Calculations on BaYInTe4 (space group Pnma, no. 62) with HSE06 yield a computed band gap of 1.16 eV.
Calculations on CaLu2Se4 (space group R-3m, no. 166) with HSE06+D3 yield a computed band gap of 2.21 eV.
Calculations on OsSi4P4 (space group P1, no. 1) with HSE06 yield a computed band gap of 2.10 eV.
With HSE06, we obtain for Rb3Pb2F11 (space group I4/mmm, no. 139) a computed band gap of 5.09 eV.
Calculations on KErS2 (space group R-3m, no. 166) with HSE06 (remark: 4f levels left out) yield a computed band gap of 3.30 eV.
With HSE06, we obtain for RbSnTeCl (space group Pmn2_1, no. 31) a computed band gap of 1.08 eV.
In the lab, Cs2CdCl4 (Ruddlesden-Popper n=1, I4/mmm) shows an optical gap of 4.91 eV (nanostructure, 11 nm, diffuse reflectance UV-vis). With DD-RSH-CAM with spin-orbit coupling, we obtain for K2NiF4-type caesium tetrachlorocadmate (space group I4/mmm, no. 139) a computed band gap of 6.81 eV.
With HSE06, we obtain for K2MgBr4 (space group I4/mmm, no. 139) a computed band gap of 4.94 eV.
With HSE06, we obtain for defect chalcopyrite HgAl2S4 a computed band gap of 3.14 eV.
Calculations on ThSiN (space group R-3m, no. 166) with HSE06 yield a computed band gap of 0.20 eV.
Calculations on La3AsS3 (space group Cc, no. 9) with HSE06 yield a computed band gap of 1.73 eV.
Calculations on LiMgH3 (space group R3c, no. 161) with DD-RSH-CAM yield a computed band gap of 6.40 eV.